First-principles data

According to DFT (PBEsol), a (100)-oriented surface of BaAl₄ in I4/mmm (6.8 Å film) has an electronic DOS in a window of about ±0.2 eV centered on the Fermi energy of 0.637 states/eV per atom.

According to r2SCAN meta-GGA, a Cd dopant on an In site in InGa₂AsSb₂ in I4̄m2 (1 in 5) has a lattice parameter a of 4.296 angstrom, a c-axis length of 18.58 angstrom, a ⟨d⟩ from the doped site to its 4 NNs of 2.752 angstrom and a change in average atomic volume of -0.379 %.

At the DFT-LDA level, a neutral vacant Al site in InAlS₃ in R3̄ (30-atom cell, from the pure elements) (remark: doubtful: it includes the strain energy of another functional's geometry) shows a defect formation energy of 5.03 eV.

In experiments on bulk Ga0.5In0.5P (alloy, F-43m), the band gap is 1.9 eV (298 K, direct, random alloy (disordered Ga/In)). According to PBE+D3(BJ), the (110) surface of InGaP2 in Pmn21 (7.1 Å film) has a calculated min. direct gap of 1.094 eV.

At the r2SCAN meta-GGA level, Ga substituting for Sn in SnSiO4 in P-421m (1 in 4) shows a lattice parameter a of 4.433 angstrom, a c-axis length of 5.875 angstrom, a ⟨d⟩ from the doped site to its 6 NNs of 1.982 angstrom and a change in average atomic volume of -2.275 %.

At the DFT (PBEsol) level, ScVSi₂ in Pmc2₁ shows a lattice parameter a of 3.639 angstrom, a lattice constant b of 5.023 angstrom, a c-axis length of 6.536 angstrom, a mass density of 4.227 g cm⁻³, a mean nearest-neighbour distance of 2.470 angstrom and a smallest interatomic separation of 2.371 angstrom.

In the lab, MoSe2 (R3m) shows an optical gap of 1.54 eV (nanostructure, 1 layer, photoluminescence). According to HSE06@PBE, an ultrathin sheet of 3R-MoSe₂ (2 layers) has a calculated VBM–CBM gap of 1.60 eV.

At the PET-OMat-S (machine-learned potential) level, Li₄BaN₂ in I4₁/amd shows a G_Hill of 17.08 GPa, an E_VRH of 46.16 GPa, an elastic stiffness c11 of 127.8 GPa, an elastic stiffness c12 of 12.16 GPa, an elastic stiffness c13 of 13.96 GPa and an elastic stiffness c33 of 130.7 GPa.